Simulation summary

[WC] cadmium gallate (space group R3m): theoretical band-gap energy = 1.4 eV [measured: CdGa2O4 (Fd-3m): band gap 3.5 eV (powder, diffuse reflectance)]
[r²SCAN] InMn2AlSn2 (space group P4mm), no spin: theoretical band-gap energy = 0.0 eV
[PBEsol0] KAuS (space group Cmcm), -1.6% uniaxial strain along [001]: theoretical band-gap energy = 3.3 eV
[HSE03] SbInNi2O6 (space group R3): theoretical band-gap energy = 2.3 eV
[PBE0] Cs2PtH3F3 (space group Fmm2): theoretical band-gap energy = 4.7 eV
[PBE] ScTiN2 (space group P3m1): theoretical band-gap energy = 0.0 eV
[LDA] silver, +3.6% uniaxial strain along [110]: theoretical band-gap energy = 0.0 eV [measured: unstrained Ag (Fm-3m): band gap 0 eV (a metal, no gap)]
[r²SCAN] MoRu3 (space group P63/mmc), -1.5% biaxial strain in the (0001) plane: theoretical band-gap energy = 0.0 eV
[GW (G0W0 from PBE)] ordered AlAs0.5P0.5 (space group R3m): theoretical band-gap energy = 2.0 eV
[HSE06] PbSnSeTe (space group R3m), -3.6% biaxial strain in the (0001) plane, other dimensions held: theoretical band-gap energy = 0.0 eV
[PBE0@PBE] ordered Ge0.5Si2.5N4 (space group R-3m): theoretical band-gap energy = 4.3 eV
[LDA] ordered Sn0.125Si0.875 (space group Amm2) (remark: doubtful: the gap is so narrow that the bands may be crossed or inverted): theoretical band-gap energy = 0.1 eV
[GLLB-SC] KAuBrI (space group R3m), at 1.5 GPa: theoretical band-gap energy = 0.4 eV
[GW (G0W0 from PBEsol)] 3C-SiC (space group F-43m), +3% biaxial strain in the (001) plane: theoretical band-gap energy = 1.7 eV [measured: unstrained SiC (3C, F-43m): band gap 2.36 eV (298 K)]
[revTPSS] rock-salt PbSe (space group Fm-3m): theoretical band-gap energy = 0.4 eV [measured: band gap 0.26 eV (NaCl type, at L)]
[LDA] wurtzite copper hydride, +2% biaxial strain in the (10-10) plane: theoretical band-gap energy = 0.4 eV